Within r2SCAN meta-GGA, Sc2Ni2Cu (C2/c) is found to have an imaginary part of the interband dielectric function at 0.5 eV of 87, an imaginary part of the interband dielectric function at 0.75 eV of 47, an imaginary part of the interband dielectric function at 1 eV of 37, an imaginary part of the interband dielectric function at 1.25 eV of 29, an imaginary part of the interband dielectric function at 1.5 eV of 26 and an imaginary part of the interband dielectric function at 2 eV of 20.

Measurements on CaCuSiO4·H2O (P21/c) find a volume of 10.56 Å³/atom (diffraction). CaCuSiO4·H2O (P21/c) was studied in r2SCAN meta-GGA, where its average volume per atom equals 10.5 Å³ per atom.